We ran DD-RSH-CAM on the potassium zinc antimonide K4ZnSb2 (R-3m, no. 166) (-2% biaxial strain in the (10-10) plane) and found that its calculated Eg^dir is 2.063 eV.

We ran AFQMC on GeO6SrTe (P312, no. 149) and found that its crystal binding energy relative to isolated atoms is 4.724 eV atom⁻¹.

When the calcium platinum lead oxide CaPtPb2O6 (Cmmm, no. 65) (at 7.5 GPa) is calculated with PBEsol (remark: without LO-TO splitting), the highest Γ-point phonon frequency is 651 cm⁻¹.

We ran r2SCAN on La6AsP3 (Cm) and found that its atomic volume is 33 Å^3/atom.

We ran PET-OMat-S (machine-learned potential) on C2CaN4Zn (R-3m, no. 166) (1 + 1 superlattice) and found that its atomic volume is 13 Å^3/atom.

We ran HSE06 on Be2GeP3SbSi (P1, no. 1) and found that its mean interatomic distance between silicon and its 4 nearest neighbouring atoms is 2.338 Å.

When As2La3Sb (Immm, no. 71) is calculated with v2-sregTM, the DOS near EF (about ±0.4 eV) is 0.149 states/eV per atom.

We ran PET-MAD-S 1.6 (machine-learned potential) on the cesium yttrium thallium selenide CsY2TlSe4 (P-6m2, no. 187) and found that its softest optical mode frequency at q = 0 (negative if unstable) is 34.30 cm⁻¹.

We ran SG4 on NbRh2 (Fd-3m) and found that its DOS near EF (about ±0.2 eV) is 1.435 states/eV per atom, its modulus of rigidity (Hill average) is 116.1 GPa, its Hill-averaged Young's modulus is 303.7 GPa, its elastic stiffness coefficient c11 is 379.4 GPa, its elastic stiffness coefficient c12 is 205.6 GPa and its elastic stiffness coefficient c44 is 140.9 GPa.

We ran PET-OMat-S (machine-learned potential) on Hf3N4 (hafnium(IV) nitride) (R-3m, no. 166) and found that its atomic volume is 12 Å^3/atom. Experimentally, Hf3N4 (I-43d) has a volume of 10.75 Å³/atom (diffraction).

We ran MACE-MPA-0+D3(BJ) (machine-learned potential) on CdS2Se2Zn3 (R3m, no. 160) and found that its modulus of rigidity (Hill average) is 21.68 GPa, its Hill-averaged Young's modulus is 58.37 GPa, its elastic stiffness coefficient c11 is 91.72 GPa, its elastic stiffness coefficient c12 is 49.65 GPa, its elastic stiffness coefficient c13 is 41.46 GPa and its elastic stiffness coefficient c33 is 121.8 GPa.

When Zr2TaSn (Cmcm) is calculated with PBEsol (remark: without LO-TO splitting), the highest Γ-point phonon frequency is 234 cm⁻¹.

When AlAs2GaIn2Sb2 (Pm, no. 6) (on the lattice of In2AlGaP2Sb2) is calculated with PET-OMat-S (machine-learned potential), the softest optical mode frequency at q = 0 (negative if unstable) is 37.64 cm⁻¹.

We ran optPBE-vdW on La2Lu4CuAg (I4mm) and found that its ΔHf is -0.1 eV atom⁻¹.

We ran PBEsol on AgInTe2 (silver indium telluride) (I-42m, no. 121) (-0.5% biaxial strain in the (110) plane) and found that its softest optical mode frequency at q = 0 (negative if unstable) is 24.72 cm⁻¹.

When RhCu2Al (F-43m) is calculated with RPA@r2SCAN, the ΔHf is -0.4 eV atom⁻¹.

When the Hf-Pb compound HfPb2 (Cmcm, no. 63) is calculated with MACE-MPA-0 (machine-learned potential), the softest optical mode frequency at q = 0 (negative if unstable) is 30.35 cm⁻¹.

We ran HSE06 on Ba2P2O7 (C2/m) and found that its calculated Eg^dir is 6.706 eV.

When Mg4S2SeTe2Zn (Cm, no. 8) is calculated with PBEsol, the direction-averaged optical dielectric constant is 5.503 and the mean long-wavelength refractive index is 2.346.

We ran PET-MAD-S 1.6 (machine-learned potential) on the strontium calcium mercury phosphide SrCaHgP2 (Cmc21, no. 36) (remark: without LO-TO splitting) and found that its highest Γ-point phonon frequency is 276 cm⁻¹.

When the La-Zn-In compound LaZnIn2 (P4/mmm, no. 123) is calculated with PBEsol (remark: without LO-TO splitting), the highest Γ-point phonon frequency is 154 cm⁻¹.

When the cesium indium tungsten oxide CsInW2O8 (P-3m1, no. 164) (-3% biaxial strain in the (10-10) plane) is calculated with optB88-vdW, the calculated Eg^dir is 4.611 eV.

When AsCo2SbSe2 (P21, no. 4) is calculated with r2SCAN (remark: without LO-TO splitting), the highest Γ-point phonon frequency is 301 cm⁻¹.

When As2MgO6 (P-31m, no. 162) (-0.8% uniaxial strain along [11-20]) is calculated with r2SCAN, the softest optical mode frequency at q = 0 (negative if unstable) is 196.2 cm⁻¹.